First-principles data

SnZnSSe (P3m1), biaxially strained by +3% in the (0001) plane
functional: LAK
computed smallest direct gap: 1.164 eV

CO2 (Pbcn)
functional: HSE06+D3(BJ)
remark: doubtful: it includes the strain energy of another functional's geometry
energy of formation: -1.3 eV/atom

GdOH (R-3m), on the lattice of AcOH
functional: GAM
elastic constant C11: 48.19 GPa
elastic constant C12: 3.04 GPa
elastic constant C13: -11.76 GPa
elastic constant C33: -51.73 GPa
elastic constant C44: 28.16 GPa
largest spin moment on one atom: 6.718 μB

NiPt (Pmma), external pressure of 9 GPa
functional: CHGNet 0.3.0 (machine-learned potential)
volume: 13 Å³/atom

V5Pt7 (C2/m)
functional: PBEsol+DMFT
largest lasting moment of a d shell in the paramagnet: 0.432 μB
largest instantaneous moment of a d shell: 1.931 μB
mass enhancement of the quasiparticles: 1.319

Pt2ZnGe2 (P-3m1), external pressure of 4 GPa
functional: mTASK
density of states within about 0.2 eV of the Fermi level: 0.352 states/eV per atom

Pb2GeS4 (P2_1/m)
functional: HSE06
computed smallest direct gap: 2.393 eV
measured: Pb2GeS4 (α, monoclinic, P21/c): band gap 2.29 eV

KBi2NbO6 (R3)
functional: LAK
onset of strong absorption (10 per μm): 3.682 eV
reflectance at 589 nm: 16.94 %
refractive index at 589 nm: 2.399
extinction coefficient at 589 nm: 0.000
refractive index at 193 nm: 1.872
extinction coefficient at 193 nm: 1.676

ordered Sn0.5625Si0.4375 (P3m1), external pressure of 2 GPa
functional: HSEsol
computed band gap: 0.0 eV

CoReS4 (Cmmm)
functional: PBEsol+DMFT
largest lasting moment of a d shell in the paramagnet: 0.185 μB
largest instantaneous moment of a d shell: 1.371 μB
mass enhancement of the quasiparticles: 1.083

Cd2GeSiAs4 (I-42m), on the lattice of Cd2SnSiAs4
functional: r²SCAN
density of states within about 0.2 eV of the Fermi level: 0.162 states/eV per atom

Ni5Si (Cmmm), +1.6% biaxial strain in the (001) plane
functional: PBEsol
density of states within about 0.2 eV of the Fermi level: 1.180 states/eV per atom
spin polarisation near the Fermi level: -22.74 %
largest spin moment on one atom: 0.165 μB
energy relative to the unstrained cell: 3.512 meV/atom
mean in-plane stress, positive in tension: 3.402 GPa

Sb2STe2 (Cm)
functional: rev-vdW-DF2
volume: 30 Å³/atom

NiBeZn2S4 (I-42m)
functional: r²SCAN
density of states within about 0.2 eV of the Fermi level: 0.367 states/eV per atom
spin polarisation near the Fermi level: -99.85 %
largest spin moment on one atom: 1.342 μB

CaAlCl5 (C2/c), on the lattice of CaTiCl5
functional: HSE06
computed band gap: 4.9 eV

dhcp Al, +2.25% (0001) biaxial strain, out-of-plane dimension fixed
functional: r²SCAN
remark: without LO-TO splitting
top optical phonon: 328 cm-1

ZrIr2Au (P4/mmm), -2% uniaxial strain along [001]
functional: revTPSS
density of states within about 0.2 eV of the Fermi level: 0.727 states/eV per atom
mean Fermi velocity: 3.523 10⁵ m/s

BaAg2As2 (I4/mmm), external pressure of 2 GPa
functional: r²SCAN
lattice constant a: 4.525 Å
lattice constant c: 11.16 Å
density: 7.312 g/cm³
mean distance to the nearest neighbour: 2.807 Å
shortest distance from Ag to its first shell of neighbours: 2.714 Å
longest distance from Ag to its first shell of neighbours: 2.714 Å
measured: BaAg2As2 (I4/mmm) at ambient pressure: a = 4.603, c = 10.867 Å (295 K, diffraction)

BaAlInPo4 (P422)
functional: r²SCAN
energy of formation: -0.8 eV/atom

Ti2SiCrC4 (P3m1), on the lattice of Ti2SiMoC4
functional: v2-sregTM
density of states within about 0.2 eV of the Fermi level: 0.188 states/eV per atom
spin polarisation near the Fermi level: -4.46 %
largest spin moment on one atom: 1.971 μB

SrCu2O2 (I4_1/amd)
functional: PBEsol+U
volume: 14 Å³/atom

MgZnGeSiAs4 (I-4), uniaxially strained by +1.2% along [110]
functional: MACE-MPA-0 (machine-learned potential)
energy relative to the unstrained cell: 0.682 meV/atom
uniaxial stress, positive in tension: 0.765 GPa

Bi2SO5 (P1)
functional: r²SCAN
volume: 14 Å³/atom

HgMgSeTe (R3m)
functional: PBEsol
lowest optical phonon at the zone centre (negative if imaginary): 25.03 cm⁻¹